## NiAs-type barium monoxide in No. 194
r2SCAN-L results
V/N: 20.5 Å3/atom

## Na2ThAs2 in No. 164, (11-20)-plane biaxial strain: +2.4%, cell clamped out of plane
LC-ωPBE results
remark: without LO-TO splitting
top zone-centre optical mode: 194 cm⁻¹

## V3MoO6 in R3
DFT (r2SCAN) results
remark: doubtful
N(E) within ~0.2 eV of E_F: 0.479 states/eV per atom
spin polarization near E_F: 96.94 %
maximum site-projected spin moment: 1.565 Bohr magnetons

## IrAl in No. 123
DFT (r2SCAN) results
crystallographic density D_x: 13.55 g cm⁻³
mean nearest-neighbor separation: 2.593 angstrom
unit-cell edge length a: 2.996 angstrom
c-axis lattice parameter: 2.991 angstrom
average of the 4 shortest interatomic distances from the Ir site: 2.593 angstrom
experiment: IrAl (Pm-3m): density = 13.709 g/cm³ (X-ray)

## TiAuZnAl in No. 47
PET-OMat-S (machine-learned potential) results
formation energy: -0.40 eV atom⁻¹

## lithium azide in No. 166
DFT (LDA) results
electron effective mass m*: 1.40 mₑ

## CsSrCO3F in No. 187
RPA@r2SCAN results
formation energy: -2.60 eV atom⁻¹

## stannite copper cadmium tin selenide in No. 121
PET-OMat-S+D3(BJ) (machine-learned potential) results
mean phonon thermal conductivity κ_ph at a temperature of 300 K: 3.329 W/m·K
basal-plane (⊥ c) lattice thermal conductivity at T = 300 K: 3.615 W/m·K
lattice thermal conductivity parallel to c (300 K): 2.756 W/m·K
average κ_L at 300 K (isotopically pure): 3.360 W/m·K
experiment: thermal conductivity = 1.01 W/(m K) (stannite, 298 K), thermal conductivity = 1.01 W/(m K), thermal conductivity = 2.9 W/(m K) (polycrystal, 295 K, laser flash)

## CsCl-type RhIn in Pm-3m, +1.6% biaxial strain in the (110) plane
OFR2 results
V/N: 16.5 Å3/atom
experiment: unstrained RhIn (Pm-3m): volume = 16.32 Å³/atom (diffraction)

## FeCo5 in No. 189
WC results
remark: doubtful: it includes the strain energy of another functional's geometry
mixing enthalpy (reference states: Co and Fe, both in space group P63/mmc): 32.97 meV per atom

## PtNiCuAl3 in No. 99
DFT-PBEsol results
formation energy: -0.61 eV atom⁻¹

## Rb2AgF3 in Immm
PET-MAD-S 1.6 (machine-learned potential) results
V/N: 19.4 Å3/atom